niobium phosphide (NbP) in I4$_{1}$md / DFT-r2SCAN / θ$_{D}$^el 556.9 K
YGaBAs3 in C2221 / B3PW91 / calculated band gap E$_{g}$ 1.15 eV
Fe$_{2}$Nb$_{9}$Ru in C2/m / PET-OMat-S (machine-learned potential) / enthalpy of formation -0.04 eV atom⁻¹
Rb$_{2}$ScSe$_{4}$Y in P2/m, uniaxial strain ∥ [001]: +2.4%, transverse dimensions constant / DFT-PBEsol / lowest optical-branch frequency at the BZ center (negative for an imaginary mode) 57.74 cm^-1 / orientationally averaged electronic relative permittivity ε$_{r}$,∞ 6.097 / polarization-averaged long-wavelength refractive index 2.469
GeIrTi in P6$_{3}$/mmc / DFT-r2SCAN / directionally averaged bare plasma frequency 6.043 eV / in-plane Drude plasma frequency 4.346 eV / bare c-axis plasma frequency ω$_{p}$,c 8.472 eV / orientation-averaged ρλ product 8.736 10⁻¹⁶ Ω m² / resistivity–mean free path product in the basal plane 17.32 10⁻¹⁶ Ω m² / ρλ along the c-axis 4.387 10⁻¹⁶ Ω m²
AsHf$_{4}$N$_{2}$S in P$\bar{6}$m2 / DFT-PBEsol / lowest optical-branch frequency at the BZ center (negative for an imaginary mode) 79.79 cm^-1 / basal-plane resistivity due to electron-phonon scattering at room temperature 24.13 micro-ohm cm / phonon contribution to the c-axis resistivity at room temperature 41.18 micro-ohm cm / electron-phonon coupling parameter 0.578 / electron MFP at room temperature 5.542 nm
antifluorite magnesium silicide, +1% uniaxial strain parallel to [111] / DFT-HSE06 / calculated band gap E$_{g}$ 0.55 eV [expt.: unstrained Mg2Si (antifluorite, Fm-3m): band gap = 0.78 eV (indirect, extrapolated to 0 K, electrical measurements)]
iridium monosilicide (IrSi) in P4/nmm / DFT-PBEsol (remark: doubtful: the cell is unstable against strain in DFT) / elastic stiffness c11 173.6 GPa / elastic stiffness c12 353.4 GPa / elastic stiffness c13 181.6 GPa / elastic stiffness c33 315.8 GPa / elastic stiffness c44 73.47 GPa
Gd3ScO in Pm-3m, +2.4% biaxial strain in the (001) plane, other dimensions held / DFT-PBEsol (remark: not the ground state) / mean NN distance 2.645 Å / minimum distance from Gd to its nearest neighbors 2.413 Å / distance from gadolinium to the furthest atom in its first coordination sphere 2.471 Å
Ir$_{3}$Mg$_{2}$Sb in P$\bar{3}$m1 / PET-MAD-S 1.6 (machine-learned potential) / bulk modulus B$_{0}$ 156 GPa
AsCd$_{4}$P$_{2}$Rb in R$\bar{3}$m, biaxially strained by +1.5% in the (0001) plane / r²SCANh / volume 26.4 Å³ per atom
AlAu$_{2}$Mg in P4/mmm / DFT-HSE06 / electronic DOS in a window of about ±0.2 eV centered on the Fermi energy 0.225 states/eV per atom / average Fermi velocity 13.38 10⁵ m/s
Cs$_{2}$F$_{5}$Zn in P4/mmm, biaxially strained by +2% in the (001) plane / DFT-HSE06 (remark: doubtful: the average over energy may be far from the value at the Fermi level itself, and can even change the other way) / electronic DOS in a window of about ±0.2 eV centered on the Fermi energy 0.727 states/eV per atom
C$_{4}$SiTa$_{2}$V in P3m1 / DFT-r2SCAN / lowest optical-branch frequency at the BZ center (negative for an imaginary mode) 74.40 cm^-1
CaLaRu2Sn2 in P4mm / DFT-PBEsol / resistivity–mean free path product in the basal plane 22.21 10⁻¹⁶ Ω m² / ρλ along the c-axis 30.79 10⁻¹⁶ Ω m² / ν (Hill average) 0.300 / polycrystalline longitudinal sound velocity 3.987 km s⁻¹ / polycrystalline transverse sound velocity 2.132 km s⁻¹ / θ$_{D}$^el 246.6 K
indium(III) sulfide (In$_{2}$S$_{3}$) in Imm2, +1% uniaxial strain parallel to [100] / DFT-PBEsol (remark: doubtful) / orientationally averaged electronic relative permittivity ε$_{r}$,∞ 6.561 / polarization-averaged long-wavelength refractive index 2.562 [expt.: In2S3 (γ, P-3m1): refractive index = 3.06 (300 K, As-doped); unstrained In2S3 (I41/amd): electronic permittivity = 6.5]
Re$_{3}$S$_{5}$Se in P3m1 / r²SCAN+D3(BJ) / electronic DOS in a window of about ±0.2 eV centered on the Fermi energy 0.917 states/eV per atom
CsHF2 in R-3m / vdW-DF (remark: doubtful) / harmonic average of the effective mass of holes over crystal directions 3.944 m₀
BiCLaNi$_{2}$ in Cmcm / vdW-DF2 / volume 20.4 Å³ per atom
CrB-type GeY, -1.2% uniaxial strain parallel to [100] / optB88-vdW / volume 23.2 Å³ per atom
CdNa$_{2}$S$_{4}$Sn in I$\bar{4}$ / DFT-PBEsol / enthalpy of formation -0.79 eV atom⁻¹
O$_{4}$SiSn in I4$_{1}$/a / DFT-r2SCAN / calculated band gap E$_{g}$ 2.87 eV
lithium chloride (LiCl) in F$\bar{4}$3m / DFT-PBEsol / volume 20.1 Å³ per atom [expt.: LiCl (Fm-3m): volume = 17.00 Å³/atom (diffraction)]
Br$_{3}$InLi$_{2}$ in P$\bar{4}$m2, at 4 GPa / DD-r²SCANH / calculated minimum direct band gap 4.725 eV
Si$_{2}$TiW in P4mm / DFT-HSE06 / volume 14.2 Å³ per atom
silicon diselenide (SiSe$_{2}$) in I$\bar{4}$2d / GW (G0W0 from HSE06) / calculated band gap E$_{g}$ 3.98 eV [expt.: SiSe2 (phase not stated): band gap = 2.4 eV]
Hg$_{4}$MgSTe$_{4}$ in Imm2, -3% uniaxial strain parallel to [001] / DFT-r2SCAN (remark: without LO-TO splitting) / ω$_{max}$(Γ) 310 cm^-1
GeHfN$_{2}$O in I4mm, constrained to the HfZrN$_{2}$O lattice / optB88-vdW+U / calculated band gap E$_{g}$ 0.00 eV
TaPt5 in C2/m / DFT (LDA) / electronic DOS in a window of about ±0.2 eV centered on the Fermi energy 0.677 states/eV per atom
AuO$_{2}$Sc in P6$_{3}$/mmc, biaxially strained by +0.5% in the (0001) plane / DFT-PBEsol / lowest optical-branch frequency at the BZ center (negative for an imaginary mode) 45.17 cm^-1 / direction-averaged lattice contribution to the thermal conductivity at room temperature 12.05 W m-1 K-1 / 300 K lattice thermal conductivity (LTC) transverse to the c axis 10.23 W m-1 K-1 / lattice thermal conductivity parallel to c (300 K) 15.71 W m-1 K-1 / isotopically pure lattice thermal conductivity κ$_{pure}$ at room temperature, averaged over x, y and z 12.06 W m-1 K-1
OSiZr$_{3}$ in Cmcm / DFT-PBEsol / electronic DOS in a window of about ±0.2 eV centered on the Fermi energy 0.382 states/eV per atom / Voigt–Reuss–Hill shear modulus 90.21 GPa / E$_{VRH}$ 229.5 GPa / ν (Hill average) 0.272 / polycrystalline longitudinal sound velocity 6.621 km s⁻¹ / polycrystalline transverse sound velocity 3.706 km s⁻¹
zinc titanium nitride (ZnTiN$_{2}$) in I$\bar{4}$2d / DD-PBE0 / calculated band gap E$_{g}$ 2.62 eV